First-principles data

[DFT-r2SCAN] CHfN3Zr3 [Pmmm], neutral Hf-on-Zr antisite (Hf_Zr) (site 1 of 2), 32 atoms per supercell, pure elements as reference: energy of formation = -0.02 eV
[DFT-HSE06] ordered ZrS1.5Te0.125Se0.375, sheet: CBM depth below vacuum = 5.03 eV
[DFT-HSE06] HgZnSe2 [P63mc], (10-10) surface, 3.6 Å film: theoretical direct gap Eg,dir = 1.866 eV
[DFT-PBE] CrHf2N3(10-10) surface [P-3m1], 5.5 Å thin film: density of states N(E) averaged over approximately EF ± 0.2 eV = 0.386 states/eV per atom, spin polarization around the Fermi energy = 30.38 %, maximum local spin moment = 0.978 μ_B
[DFT-PBEsol] Ga3AlAs4 [R3m]: theoretical Eg = 0.64 eV [experiment: Ga0.75Al0.25As (alloy, F-43m): band gap 1.81 eV (film, 300 K, direct, reflectivity)]
[DFT-PBE] TiPtSi [Pnma], neutral Pt-on-Si antisite, 24-atom cell, from the pure elements (remark: doubtful: it includes the strain energy of another functional's geometry): energy of formation = 2.15 eV
[DFT-PBEsol] Al3Hf4 [Cmmm], Ga dopant on an Al site (Ga_Al), 1 of 12 replaced: density of states N(E) averaged over approximately EF ± 0.4 eV = 0.482 states/eV per atom
[DFT-r2SCAN] c-boron nitride(110) surface, 16.6 Å thin film: ionisation energy = 6.95 eV
[AM05] ordered Sc0.4In0.4Al0.2N [Imm2] (remark: doubtful: it includes the strain energy of another functional's geometry): ΔEf = -1.02 eV per atom
[DFT-HSE06] PbF2 (plumbous fluoride), (001) film, approximately 8 Å thick, with Sr on the outermost Pb sites: CBM depth below vacuum = 1.40 eV
[BLYP] NiSi (nickel monosilicide) [Pmmn], (010) surface, 4.9 Å thin film: density of states N(E) averaged over approximately EF ± 0.2 eV = 0.525 states/eV per atom
[WC] gamma-CuTi(100) surface [P4/nmm], 7.7 Å thin film (remark: doubtful: it includes the strain energy of another functional's geometry): surface energy per unit area = 2.29 J m⁻²
[DFT-PBE] NaLaOSe [R3m], (11-20) surface, 4.0 Å film: theoretical direct gap Eg,dir = 2.675 eV
[DFT-PBE] Al2In2NSb3 [Cmm2]: mean nearest-neighbour distance of Al = 1.918 angstrom
[DFT-PBEsol] TaCo2 [R-3m], neutral Co vacancy (site 2 of 2), under +1% of biaxial strain in the (111) plane, 24-atom cell: density of states N(E) averaged over approximately EF ± 0.4 eV = 1.431 states/eV per atom, spin polarization around the Fermi energy = -1.57 %, maximum local spin moment = 0.072 μ_B
[DFT-PBE] ordered Ge0.5Si2.5N4 [I-4], B dopant on a Si site (B_Si) (site 2 of 2), 1 of 20 replaced: net spin magnetisation per cell = 1 μ_B, maximum local spin moment = 0.059 μ_B
[DFT-PBEsol] ordered Ge0.625Si0.375 [P3m1], As dopant on a Ge site (As_Ge) (site 4 of 5), 1 of 45 replaced (remark: doubtful: it includes the strain energy of another functional's geometry): substitution energy = 0.38 eV
[DFT-PBE] ordered In0.5Al0.5Bi(11-20) surface [R-3m], 8.5 Å thin film: avg. NN distance rNN = 2.961 angstrom, slab thickness between the outermost nuclei = 7.277 angstrom, minimum interatomic distance = 2.884 angstrom
[DFT-PBE] GeSiO4 [P-421m], (001) surface, 11.1 Å film: ionisation energy = 6.40 eV
[PBE+D3(BJ)] HfS4Sn [P2/m], La dopant on a Hf site (La_Hf), biaxially strained by +1.5% in (100) (hexagonal {0001}), doped at 1 in 4: substitution energy = 0.76 eV
[DFT-PBE] ordered Ga0.4Al0.6 [C2/m], Zn dopant on a Ga site (Zn_Ga), 1 of 12 replaced (remark: doubtful): density of states N(E) averaged over approximately EF ± 0.4 eV = 0.371 states/eV per atom
[DFT-r2SCAN] BCTa4 [P4/mcc], Mo dopant on a Ta site (Mo_Ta), 1 of 16 replaced (remark: doubtful: the cells may differ in a second way, such as a distortion that only some of them made, so their differences needn't come from the stated change): a = 5.645 angstrom, c-axis lattice parameter = 4.953 angstrom, average bond length at the dopant site (4 nearest neighbors) = 2.399 angstrom, volumetric strain based on volume per atom = -0.659 %
[DFT (LDA)] zinc-blende Si0.5Ge0.5 [F-43m], neutral Ge-site vacancy (V_Ge), 32-atom supercell (remark: doubtful: the moment doesn't fit the electron count, so bands are partly filled on this k-mesh): net spin magnetisation per cell = 0.667 μ_B, maximum local spin moment = 0.105 μ_B
[PBE+D3] Ga2TeSe [R3m]: theoretical Eg = 0.28 eV [experiment: GaTe0.5Se0.5 (alloy, monoclinic, C2/m): band gap 1.8 eV (nanostructure, photoluminescence)]